Computed values

## orthorhombic V-Rh compound V$_{2}$Rh$_{3}$ (Immm, orthorhombic)
HLE17 results
calculated band gap E$_{g}$: 0.0 eV

## Hf2ZrTaSe8 (Pm), sheet, 2 layers
vdW-DF-cx results
N(E) within ~0.2 eV of E$_{F}$: 0.316 states/eV per atom

## Ti4TaMn (C2/m), (010) surface, 8.9 Å film
GGA-PBEsol results
N(E) within ~0.2 eV of E$_{F}$: 1.259 states/eV per atom

## tetragonal copper oxide Cu$_{4}$O$_{3}$ (I4$_{1}$/amd, tetragonal), bromine incorporated on the oxygen sublattice (BrO) (site 1 of 2), 1/12 substitution
HSE results
N(E) within ~0.4 eV of E$_{F}$: 0.104 states/eV per atom
DOS spin polarization near E$_{F}$: -50.42 %
total spin moment per cell: 6.999 μ_B
largest local magnetic moment (spin contribution): 0.723 μ_B

## K2H2FeOF5 (C2/c), Ca substituting for K, 1 in 8
r²SCAN results
total spin moment per cell: 19 μ_B
largest local magnetic moment (spin contribution): 4.064 μ_B

## columbite-type O$_{2}$Sn(110) surface, film 11.0 angstroms in thickness
GGA-PBEsol results
VBM depth below vacuum: 7.2 eV
observed: O2Sn (rutile, P42/mnm): ionisation energy = 8.5 eV

## monoclinic magnesium boride Mg$_{2}$B (C2/m, monoclinic), carbon incorporated on the boron sublattice (CB), 1/18 substitution
r²SCAN results
ΔE$_{sub}$: 0.7 eV

## cubic Mg-La compound MgLa$_{7}$ (Fm$\bar{3}$m, cubic), neutral vacancy on the lanthanum sublattice (VLa) (next to 12 La), supercell size: 32 atoms
r²SCAN results
N(E) within ~0.4 eV of E$_{F}$: 1.292 states/eV per atom